Simulation summary

| Formula | Space group | Case | Method | Remark | Result | experiment |
|---|---|---|---|---|---|---|
| Rb4I3 | #139 | - | HSE06 | - | calculated band-gap energy 0.00 eV | - |
| Fe(OH)2Cl·H2O | P1 | - | r2SCAN | - | net spin moment 0.00 Bohr magnetons per atom | - |
| Mn2ZrW2I14 | #1 | - | r2SCAN | - | maximum on-site magnetic moment 4.44 μB; saturation magnetisation μ_0M_s 0.00 T; energy gain of the FM state over the most stable alternative spin configuration -62 meV per magnetic atom | - |
| MnIrSn | #129 | - | r2SCAN | - | maximum on-site magnetic moment 4.01 μB; saturation magnetisation μ_0M_s 0.90 T; absolute value of the spin polarization at EF 9 %; energy gain of the FM state over the most stable alternative spin configuration 16.8 meV per magnetic atom | - |
| half-Heusler TaCoSn | - | - | HSE06 | - | calculated Eg (direct) 1.98 eV | - |
| KMn2P2 | #139 | - | r²SCAN+rVV10 | - | volume 20.3 Å3/atom | - |
| HfZrO4 | Cmmm | - | r2SCAN | - | enthalpy of formation -3.72 eV atom⁻¹ | - |
| Cs2AgCl4 | #11 | - | HSE06 | - | calculated band-gap energy 1.48 eV | - |
| AgHf2IrTe4 | #227 | - | r2SCAN | - | enthalpy of formation -0.50 eV atom⁻¹ | - |
| SrCaZn4N4 | P-3m1 | temperature: 300, doping: 20 | r2SCAN | - | n-type conductivity mass at 300 K and a doping level of 10²⁰ cm⁻³ 0.26 m_0; complexity factor Nv*K* at an electron doping level of 10²⁰ cm⁻³ and T = 300 K 0.7; best-axis power factor S²σ at optimal electron doping at 300 K for a relaxation time of 10 fs 1.5 μW/(cm K²); hole m*_cond at p = 10²⁰ cm⁻³ and 300 K 0.88 m_0; Nv*K* for holes (p = 10²⁰ cm⁻³, T = 300 K) 2.0; peak thermoelectric power factor (PF) for holes along the most favourable axis at 300 K with a constant relaxation time of 10 fs 9.0 μW/(cm K²) | - |
| KNi2CrF8 | #12 | - | r²SCAN+U+rVV10 | the magnetic order is undecided | maximum on-site magnetic moment 2.40 μB; saturation magnetisation μ_0M_s 0.07 T; energy gain of the FM state over the most stable alternative spin configuration -4 meV per magnetic atom | - |
| Ga3O3N | #166 | - | r²SCANh | - | enthalpy of formation -1.65 eV atom⁻¹ | - |
| TaFeC | #129 | - | r2SCAN | - | ρ 11.85 g/cm³; energy above the convex hull of competing phases 15 meV/atom; cohesive energy Ec 7.19 eV atom⁻¹; DOS(EF) 0.18 per eV per atom | - |
| RbCoF4 | #127 | - | r²SCAN+U | - | ρ 4.06 g/cm³; energy above the convex hull of competing phases 13 meV/atom | - |
| RbMn2I3Br2 | #5 | - | r2SCAN | - | enthalpy of formation -1.17 eV atom⁻¹ | - |
| MgSi(PO4)2 | #5 | no spin | r2SCAN | - | bulk modulus B0 15 GPa | - |
| PbSb2O6 | #162 | - | HSE06 | - | calculated band-gap energy 3.47 eV | band gap = 3.54 eV (powder, UV-vis diffuse reflectance) |
| Ac2SnSe3 | #115 | - | HSE06 | - | enthalpy of formation -1.78 eV atom⁻¹ | - |
| Sr2ZnO2Cl2 | #139 | - | r²SCAN, Reuss's bound at 300 K | - | Reuss bulk modulus KR at 300 K (r2SCAN) 48.7 GPa | - |
| AgAuS | #70 | - | r²SCAN+rVV10 | - | volume 20.5 Å3/atom | - |
| UOCl | #129 | - | r²SCAN+U | - | maximum on-site magnetic moment 2.39 μB; saturation magnetisation μ_0M_s 0.00 T; energy gain of the FM state over the most stable alternative spin configuration -14 meV per magnetic atom | - |
| Y6Ni2Sn | #71 | - | r2SCAN | - | volume 25.8 Å3/atom | - |
| Rb2NaMnCl6 | I4/mmm | - | r²SCAN+U+rVV10 | - | maximum on-site magnetic moment 3.76 μB; saturation magnetisation μ_0M_s 0.18 T; energy gain of the FM state over the most stable alternative spin configuration 6 meV per magnetic atom | - |
| double perovskite Sr2NiOsO6 | #87 | - | r2SCAN | - | calculated band-gap energy 0.00 eV | - |
| NaSnN | #186 | start: HSE06 | GW (G0W0 from HSE06) | - | calculated band-gap energy 2.17 eV | - |
| Ba2AgBSe4 | #21 | - | HSE06 | - | calculated band-gap energy 1.63 eV | - |
| CsLiPtS2 | #69 | - | r²SCAN+rVV10 | - | calculated band-gap energy 0.10 eV | - |
| ZnGaSbTe | #8 | - | r²SCAN+rVV10 | - | net spin moment 0.00 Bohr magnetons per atom | - |
| RbNaCu2Se4 | P4/m | - | r2SCAN | - | volume 25.1 Å3/atom | - |
| RbSbTe2 | #166 | - | an optimally tuned hybrid (PBE-based, with a spin-orbit correction) | - | excess of the minimum direct energy gap over Eg as predicted by the optimally tuned hybrid 0.40 eV | - |
| LuInTe2 | #194 | - | r²SCAN+rVV10 | - | ρ 7.03 g/cm³; energy above the convex hull of competing phases 29 meV/atom; cohesive energy Ec 4.11 eV atom⁻¹; DOS(EF) 0.02 per eV per atom | - |
| Cs3MoO3 | R-3 | compare: mixture | LDA | - | DFT-LDA atomic volume 23.77 Å3/atom; E_f (LDA) -1.788 eV atom⁻¹ | - |